Simulation summary

[r2SCAN] lithium sodium indium chloride (Li2NaInCl6) in R3, rhombohedral, -0.8% biaxial strain in the (10-10) plane: volume per atom = 22 Å³/atom
[HSE06] thallium copper indium chloride (TlCu2InCl6) in R-3, rhombohedral, at 2 GPa (remark: without LO-TO splitting): highest phonon wavenumber at q = 0 (without LO–TO splitting) = 300 cm-1
[PBEsol] K2ZnSe2 in Ibam, on the lattice of K2ZnTe2 (remark: without LO-TO splitting): highest phonon wavenumber at q = 0 (without LO–TO splitting) = 198 cm-1
[r2SCAN+D3(BJ)+SOC] BiSeBr in P63mc, hexagonal, +0.75% biaxial strain in the (0001) plane: volume per atom = 32 Å³/atom
[PBEsol] cubic SrTiO3 in Pm-3m, +3.38% shear strain between [110] and [001]: calculated Eg (direct) = 2.039 eV [experimental value: unstrained SrTiO3 (perovskite, Pm-3m): smallest direct gap = 3.75 eV (ellipsometry)]
[PBEsol] magnesium zinc phosphide (MgZn2P2) in P-3m1, trigonal: bulk modulus B0 = 79 GPa
[LDA] intermetallic IrPt in Pmma, orthorhombic, on the lattice of CoPt (remark: doubtful): average Fermi velocity = 3.630 10⁵ m/s
[PBEsol] barium tungsten arsenide (BaWAs3) in C2/m, monoclinic: minimum optical phonon frequency ω_min at the Γ point (imaginary modes negative) = 58.69 cm-1